Calculated properties

According to DFT-HSE06, Rb2PdAsP in P21/m (+2.4% biaxial strain in the (001) plane, other dimensions held) has a calculated band gap of 1.68 eV.

At the r²SCAN50 level, MgLuAlO4 in Imma (+2% uniaxial strain along [010], other dimensions held) shows a calculated band gap of 8.26 eV.

At the DFT-r2SCAN level, ZrRh₂Li intermetallic in P4/mmm (+1.2% [110]/[001] shear strain) shows a calculated band gap of 0.00 eV.

At the DFT-HSE06 level, AsSc₂Se in P6₃/mmc shows a calculated band gap of 0.00 eV.

In the lab, unstrained SrY2O4 (Pnma) shows a band gap of 6.1 eV (vacuum-ultraviolet reflectance). At the mTASK level, SrY2O4 in Fd-3m (on the lattice of SrIn2O4) shows a calculated band gap of 6.25 eV.

According to RS-DDH, Al₃BN₄ in P4̄3m (under 4.5 GPa) has a calculated band gap of 5.17 eV.

At the evGW@r²SCAN level, ordered In₀.₆Ga₀.₄P₀.₄Sb₀.₆ in C2 (-0.8% (010) biaxial strain) shows a calculated band gap of 0.92 eV.

At the DFT-HSE06 level, lead(IV) sulfide in Pnnm (keeping the PbSe₂ lattice) shows a calculated band gap of 1.57 eV.

According to DFT-PBEsol, VCu intermetallic in P2₁/m has a calculated band gap of 0.00 eV.

At the PBEsol+D3(BJ) level, ordered K₀.₅Li₀.₅F in C2/m shows a calculated band gap of 6.42 eV.

According to HISS, Hg₂SSe₄TeZn₄ in C2 has a calculated band gap of 1.71 eV.

At the SCAN0 level, La₃AlS₆ (lanthanum aluminum sulfide) in P3m1 shows a calculated band gap of 2.74 eV.